Simulation summary

ZnAlON (R3m, No. 160) by evGW0 -> theoretical band gap 4.61 eV
ZnF2 (P-3m1) by HSE06+D3 -> theoretical band gap 6.51 eV [measured: ZnF2 (P42/mnm): band gap = 7.0 eV]
AgBe2AlO4 (R-3m) by hybrid DFT (HSE06) -> theoretical band gap 3.43 eV
CaTa$_2$O$_6$ (P-31m, No. 162) by hybrid DFT (HSE06) -> theoretical band gap 5.91 eV [measured: CaTa2O6 (phase not stated): band gap = 4.0 eV]
TaRu$_3$C (Pm-3m, No. 221) by revTPSS -> theoretical band gap 0.00 eV
Cu2O (Pn-3m) by hybrid DFT (HSE06) -> theoretical band gap 2.03 eV [measured: band gap = 2.17 eV (cubic, 298 K)]
Rb4NaGaP2 (Ibam) by DFT (PBEsol) -> theoretical band gap 0.00 eV
In$_3$GaSb$_4$ (P-43m, No. 215) by hybrid DFT (HSE06) -> theoretical band gap 0.40 eV
NaMgScSe3 (R3m) by hybrid DFT (HSE06) -> theoretical band gap 2.51 eV
RuO$_4$ (C2/c, No. 15) by hybrid DFT (HSE06) -> theoretical band gap 3.51 eV
KNa$_8$V$_3$O$_3$S$_9$ (P2$_1$, No. 4) by hybrid DFT (HSE06) -> theoretical band gap 2.98 eV
MgSiAs$_2$ (Pna2$_1$, No. 33) by hybrid DFT (HSE06) -> theoretical band gap 2.08 eV [measured: MgSiAs2 (I-42d): optical gap = 1.83 eV (at an unstated temperature)]